Simulation summary

| Crystal | Space group | Case | Theory | Remark | Result | experiment |
|---|---|---|---|---|---|---|
| γ-Ag2WO4 | Fd-3m | - | GGA-PBEsol | - | formation energy from the elements -1.21 eV atom⁻¹ | Ag2WO4 (phase not stated): formation enthalpy -221.2 kcal/mol (298 K) |
| B6LaNi12 | Cmc21 | - | r2SCAN0 | - | local spin moment on Ni 0.70 μ_B | - |
| demicheleite-(I) (BiIS) | Pnma | - | GGA-PBE | it relaxed far from the starting structure | formation energy from the elements -0.42 eV atom⁻¹ | formation enthalpy -121.2 kJ/mol (powder, 298 K, EMF with an ionic-liquid electrolyte) |
| GeIn2Na2S6 | Cc | - | GGA-PBEsol | - | computed band-gap energy 2.26 eV | band gap 3.17 eV (powder, 298 K, UV-vis diffuse reflectance) |
| CuAl2-type NiZr2 | - | - | rVV10 | - | bulk modulus K 121 GPa | bulk modulus 119 GPa (CuAl2 (C16) type, extrapolated to 0 K) |
| B4U | P4/mbm | - | r2SCAN-L | - | local spin moment on U 0.00 μ_B | - |
| FeB-type LaSi | - | - | GGA-PBEsol | - | a-axis lattice constant 8.357 Å; unit cell dimension b 3.959 Å; unit cell dimension c 5.985 Å | a = 8.392, b = 3.999, c = 6.062 Å (X-ray diffraction, on the paper's own axes) |
| Heusler AlPd2Zr | - | - | RPBE | - | formation energy from the elements -0.79 eV atom⁻¹ | - |
| Cs2Hg3I8 | Cm | - | HSE06, corrected for spin-orbit coupling | it relaxed far from the starting structure | computed minimum direct band gap 2.54 eV | - |
| BGO (Bi4Ge3O12) | - | using the r²SCAN-relaxed structure | B3LYP | - | computed band-gap energy 5.34 eV | band gap 4.1 eV (eulytite, 298 K, approximate value) |
| K2O2 | Cmce | - | BLYP | - | a-axis lattice constant 6.882 Å; unit cell dimension b 7.145 Å; unit cell dimension c 6.636 Å | a = 6.736, b = 7.001, c = 6.479 Å (diffraction, on the paper's own axes) |
| kagome Fe3Sn2 | R-3m | - | vdW-DF2 | - | a-axis lattice constant 5.499 Å; unit cell dimension c 20.490 Å | a = 5.344, c = 19.845 Å (rhombohedral) |
| Fe5O12Y3 garnet | - | - | r2SCAN+D4 | - | magnetization M 0.25 Bohr magnetons per atom | saturation moment per atom 0.25 μB (garnet, single crystal, 5.5 K, vibrating sample magnetometry) |
| monoclinic NiP2 | - | - | HSEsol | - | computed band-gap energy 1.09 eV | band gap 0.5 eV (monoclinic, polycrystal, thermal gap, extrapolated to 0 K, resistivity versus temperature) |
| CoP | Pnma | - | PBE+D3 | - | elastic constant C33 354 GPa; elastic constant C44 126 GPa; elastic constant C66 134 GPa | - |
| AlCu2Mn Heusler alloy | Fm-3m | - | MS2 | - | a-axis lattice constant 5.873 Å | a = 5.949 Å |